Crystal & Symmetry & System & Functional & Remark & Result & experiment \\
\hline
Sc$_3$PtGa$_2$Al$_3$ & P-62m, No. 189 & - & rMS-RPBEl & - & density of states within about 0.4 eV of the Fermi energy 0.275 states/eV per atom & - \\
NiAg$_2$Al$_5$(11-20) surface & R3m, No. 160 & 5.7 Å thick film & DFT-PBEsol & doubtful: the cells may differ in a second way, such as a distortion that only some of them made, so their differences needn't come from the stated change & work function φ 4.37 eV & - \\
KTaO$_3$ & Cmmm, No. 65 & neutral K vacancy, calculated in a cell of 30 atoms & WC & - & calculated widest gap in the density of states around E$_F$ 2.204 eV; calculated energy separation between the highest filled and lowest empty states 0.000 eV & undoped KTaO3 (Pm-3m): band gap = 3.6 eV (powder, diffuse reflectance absorption spectroscopy) \\
MoRh$_2$Co & I4/mmm, No. 139 & neutral Rh vacancy, 32-atom supercell, referenced to the pure elements & PET-OMat-S (machine-learned potential) & - & defect formation enthalpy ΔH$_f$ 2.67 eV & - \\
hexagonal perovskite Ba$_5$Nb$_4$O$_{15}$ & - & Mn replacing Nb (3-fold site), 1 out of 4 & SCAN & doubtful: it includes the strain energy of another functional's geometry & substitutional energy 5.61 eV & - \\
BaInAgSSe2 & Cmcm & - & RS-DDH & - & calculated bandgap 0.95 eV & - \\
Zr$_6$C$_5$O(010) surface & C2/m, No. 12 & 9.9 Å thick film & DFT-r2SCAN & - & avg. NN distance r$_{NN}$ 2.221 Å; separation of the film's two opposite outermost atomic planes 8.113 Å; minimum nearest-neighbour distance 2.184 Å & - \\
Ti$_2$TaGe$_6$ & C222, No. 21 & Si replacing Ge (next to 5 Ge, 1 Ta and 4 Ti), 1 out of 24 & DFT-r2SCAN & - & unit cell dimension a 4.921 Å; cell length b 8.508 Å; c lattice constant 6.771 Å; average nearest-neighbor distance at the 10-coordinate dopant site 2.744 Å; lattice volume change on a per-atom basis -0.434 % & - \\
PdAu & Pmma, No. 51 & neutral Pd vacancy, calculated in a cell of 32 atoms & DFT-HSE06 & - & density of states within about 0.4 eV of the Fermi energy 0.407 states/eV per atom & - \\
ScPt & - & (110) surface slab, around 14 Å in thickness & DFT-r2SCAN & - & work function φ 3.62 eV & - \\
Hf$_2$WCr$_3$ & R-3m, No. 166 & - & DFT (LDA) & - & density of states within about 0.4 eV of the Fermi energy 0.652 states/eV per atom & - \\
Y$_2$FeIrGa$_4$(010) surface & Amm2, No. 38 & 8.4 Å thick film & DFT-r2SCAN & not the ground state & work function φ 4.06 eV & - \\
LuOBr & R-3m, No. 166 & 2D form, thickness of 2 layers & optB88-vdW & - & electron affinity 3.66 eV & - \\
AlB$_2$AsPSb & Cm, No. 8 & - & DFT-r2SCAN & - & volume per atom 17.5 Å^3/atom & - \\
KCO$_2$H(100) surface & Cmcm, No. 63 & 11.7 Å thick film & DFT-r2SCAN & - & electron affinity 2.35 eV & - \\
In$_4$GeS$_3$ & Pmmn, No. 59 & - & SevenNet-l3i5 (machine-learned potential) & doubtful: it relaxed to a cell whose proportions differ from the given one's by over 8% & lowest optical phonon frequency at Γ (imaginary shown as negative) -86.49 1/cm & - \\